Within DFT-r2SCAN, Ru_C in Mo2C (Pbcn, orthorhombic) (Δμ_i ≤ 0 and vacancy E_f ≥ 0 as the only bounds on the rich limits, no limits from other compounds) (remark: not checked against measurements) is found to have a solution energy (Mo-rich, Ru from bulk Ru) of 4.53 eV and a solution energy (C-rich, Ru from bulk Ru) of 5.04 eV. A Si atom (in a molecule with no bond to the surface; bonded to 2 H and 2 N) of intact adsorbed SiH2(NEt2)2 on am-SiO2 with a surface OH concentration of 4.1 per nm² (θ = 0.69 nm⁻²) was studied in HSE06 ΔSCF on r2SCAN+rVV10 geometries (remark: not checked against measurements; one small patch, and a learned potential made the glass; the surface is metastable, as it has a lower form), where its core-level Si 2p3/2 binding-energy shift (relative to Si bonded to 2 H and 2 N in gaseous SiH2(NEt2)2) equals 0.19 eV. Within r2SCAN on HSE06 geometries, Va_Si in 4H-SiC (4H polytype, charge -1, spin 3/2, on the hexagonal site of Si, about C3v symmetry, nucleus: C with 4 Si at 1.88 to 1.91 Å, 2.96 Å from the atom with the most spin, mean of 6 alike) is found to have a net spin on the atom (in its Voronoi cell) of 0.037 electrons. Within ωB97X-D3(BJ), gaseous TiF2 (name: titanium difluoride) is found to have a Ti-F distance (center to ligand) of 1.807 Å and a F-Ti-F angle of 141 degrees. the gas-phase reaction SnH3(nPr) → SnH2 + C3H8 was studied in ωB97M(2)//PBE0-D3(BJ) (remark: not checked against measurements), where its activation enthalpy at 298 K (one step) equals 230.7 kJ/mol. Within DFT-r2SCAN, a Ga atom (bonded to 4 O; 2.43 Å from the defect) at interstitial H (charge -1; as H on metal; nearest metals Zn at 1.6 Å, In at 2.1 Å, Ga at 2.4 Å, Ga at 3.1 Å and Ga at 3.2 Å) in amorphous 1:3:2 indium-gallium-zinc oxide (remark: such values missed their lab check; a learned potential made the glass; usually not the lowest form at this charge; includes a lasting rearrangement of the glass) is found to have a quadrupole coupling C_Q of ⁷¹Ga of -11.3 MHz and a field-gradient asymmetry η of 0.18. Within harmonic transition-state theory on optB88-vdW//rev-vdW-DF2, SiF2I* -> SiFI* + F* on PtSi(011) with Si termination, in the b < a < c setting (remark: the same calculation in rev-vdW-DF2 missed its lab check on barriers) is found to have a log10 of the forward rate constant in s⁻¹ (200 °C) of 6.2, a log10 of the forward rate constant in s⁻¹ (300 °C) of 7.3, a log10 of the forward rate constant in s⁻¹ (400 °C) of 8.1 and a log10 of the backward rate constant in s⁻¹ (300 °C, per site at unit coverages) of 5.3. Within RPBE, L12 TaIr3 (Pm-3m, cubic) is found to have a lattice constant a of 3.9399 Å. Experiment gives TaIr3 (Pm-3m) a = 3.889 Å (diffraction). Within CCSD(T)//ωB97X-D3(BJ), the gas-phase dissociative electron attachment e⁻ + SnH3(SMe) → SnH2(SMe)⁻ + H (remark: not checked against measurements) is found to have a thermochemical threshold energy at 0 K of 0.81 eV. *H2O → *OH + *H on Ir(111) predosed with oxygen to 5.8 atoms nm⁻² (surface cell area 1.03 nm²) was studied in harmonic transition-state theory on optB88-vdW//rev-vdW-DF2 (remark: the same calculation in rev-vdW-DF2 missed its lab check on clean surfaces' barriers), where its log10 of the forward rate constant in s⁻¹ (200 °C) equals 2.6, its log10 of the forward rate constant in s⁻¹ (300 °C) equals 4.3, its log10 of the forward rate constant in s⁻¹ (400 °C) equals 5.5 and its log10 of the backward rate constant in s⁻¹ (300 °C, per site at unit coverages) equals 7.4. gas-phase Si2H6 activation by W(CO)5 through oxidative addition to yield W(SiH3)2(CO)5 was studied in PW6B95-D3(BJ)//ωB97X-D3(BJ) (remark: the same calculation in ωB97M-V missed its lab check on transition metals' reaction enthalpies; the bond is only partly broken in the product), where its reaction enthalpy at 298 K equals -87.8 kJ/mol. Within DFT-r2SCAN, interstitial H in amorphous In-Ga-Zn oxide (In:Ga:Zn = 2:3:1) (174-atom sample no. 1, Fermi level at the conduction band minimum, against ½H2) (remark: a learned potential made the glass; the activation energy is too high, to judge by measurements) is found to have a lowest formation energy plus long-range migration barrier (charge +1) of 0.33 eV. Within RPBE//rev-vdW-DF2, the reaction Ru(chd)* + O* → Ru* + cyclo[CH(O)CH2CH2CHCHCH]* on Ru(10-11) (chd: 1,3-cyclohexadiene) (remark: the saddle is only one stage's, and another may be higher; DFT didn't follow the whole path) is found to have an activation barrier from the separately adsorbed reactants of 2.15 eV. H2S adsorbed on bare amorphous Al2O3 (coverage 0.90 per nm², intact) was studied in r2SCAN+rVV10 (remark: not checked against measurements; one small patch, and a learned potential made the glass; at best metastable, as a reacted form is lower in r2SCAN+rVV10), where its adsorption energy (negative if bound) equals -0.88 eV. iPrOH adsorbed on bare amorphous InGaZnO4 (coverage 0.86 × 10¹⁴ cm⁻², molecular state) was studied in r2SCAN+rVV10 (remark: one small patch, and a learned potential made the glass), where its shortest bond from adsorbate O to surface Zn equals 2.01 Å, its shortest hydrogen bond (O-H···O, from the adsorbate's H to the acceptor) equals 1.64 Å, its largest change in O-H bond length on adsorption equals 0.053 Å and its largest change in C-O bond length on adsorption equals 0.029 Å. the reaction CH2CH* → CH2C* + H* on Al-terminated RuAl(100) was studied in rev-vdW-DF2 (remark: not checked against measurements), where its reaction energy (each species adsorbed separately) equals 0.71 eV.